Calculated properties

[r²SCAN] Pb2ZnSeTe2 [P3m1]: lattice parameter a = 4.344 Å, cell length c = 11.48 Å, crystallographic density D_x = 7.200 g/cc, average nearest-neighbor distance = 2.870 Å, d_min(Pb–first shell) = 2.906 Å, distance from lead to the furthest atom in its first coordination sphere = 3.653 Å
[PBEsol] α-lithium nitride, -1% uniaxial deformation along [0001]: lattice parameter a = 3.611 Å, cell length c = 3.811 Å, crystallographic density D_x = 1.344 g/cc, average nearest-neighbor distance = 1.995 Å, d_min(N–first shell) = 1.905 Å, distance from nitrogen to the furthest atom in its first coordination sphere = 2.085 Å [experimental value: unstrained Li3N (P6/mmm): a = 3.658, c = 3.873 Å (time-of-flight powder neutron diffraction), density 1.28 g/cm³]
[PBE] Pb6S5Se [P-3m1, no. 164]: lattice parameter a = 4.272 Å, cell length c = 20.94 Å, crystallographic density D_x = 7.438 g/cc, average nearest-neighbor distance = 3.014 Å, d_min(Se–first shell) = 3.086 Å, distance from selenium to the furthest atom in its first coordination sphere = 3.086 Å
[PBEsol] tin germanide (SnGe7) [P3m1, no. 156], +1.5% biaxial strain parallel to (0001): lattice parameter a = 4.148 Å, cell length c = 13.31 Å, crystallographic density D_x = 5.248 g/cc, average nearest-neighbor distance = 2.486 Å, d_min(Ge–first shell) = 2.446 Å, distance from germanium to the furthest atom in its first coordination sphere = 2.658 Å
[PBEsol] Zn2InAl3O8 [R-3m]: lattice parameter a = 5.798 Å, cell length c = 14.82 Å, crystallographic density D_x = 5.246 g/cc, average nearest-neighbor distance = 1.948 Å, d_min(O–first shell) = 1.916 Å, distance from oxygen to the furthest atom in its first coordination sphere = 2.124 Å
[PBEsol] loellingite iron diarsenide: lattice parameter a = 5.244 Å, b lattice parameter = 5.906 Å, cell length c = 2.841 Å, crystallographic density D_x = 7.765 g/cc, average nearest-neighbor distance = 2.327 Å [experimental value: a = 5.301, b = 5.986, c = 2.882 Å (diffraction, on the paper's own axes), density 7.477 g/cm³ (orthorhombic, 300 K)]
[PBEsol] Sn4ZnTe5 [I4/mmm]: lattice parameter a = 4.388 Å, cell length c = 30.61 Å, crystallographic density D_x = 6.638 g/cc, average nearest-neighbor distance = 2.993 Å
[PBEsol] Ge3Si5 [P3m1, no. 156], -1.5% biaxial strain parallel to (0001): lattice parameter a = 3.835 Å, cell length c = 12.91 Å, crystallographic density D_x = 3.617 g/cc, average nearest-neighbor distance = 2.361 Å, d_min(Ge–first shell) = 2.369 Å, distance from germanium to the furthest atom in its first coordination sphere = 2.458 Å
[PBEsol] Pd2CoNiO4 [P2/m]: lattice parameter a = 4.910 Å, b lattice parameter = 2.833 Å, cell length c = 6.124 Å, crystallographic density D_x = 7.980 g/cc, average nearest-neighbor distance = 1.913 Å, angle between the a and c axes of the conventional cell = 105.5 °
[PBE] Pb3S2Se [Cmmm]: lattice parameter a = 6.081 Å, b lattice parameter = 18.25 Å, cell length c = 6.081 Å
[r²SCAN] lanthanum lutetium aluminum oxide (LaLuAl2O6) [P4/mmm, no. 123], at a pressure of 5 GPa: lattice parameter a = 3.696 Å, cell length c = 7.386 Å, crystallographic density D_x = 7.634 g/cc, average nearest-neighbor distance = 1.987 Å, d_min(Lu–first shell) = 2.566 Å, distance from lutetium to the furthest atom in its first coordination sphere = 2.613 Å
[r²SCAN] V5CN4 [R-3m, no. 166], at a pressure of 3 GPa: lattice parameter a = 2.898 Å, cell length c = 35.50 Å, crystallographic density D_x = 6.227 g/cc, average nearest-neighbor distance = 2.034 Å, d_min(N–first shell) = 2.035 Å, distance from nitrogen to the furthest atom in its first coordination sphere = 2.101 Å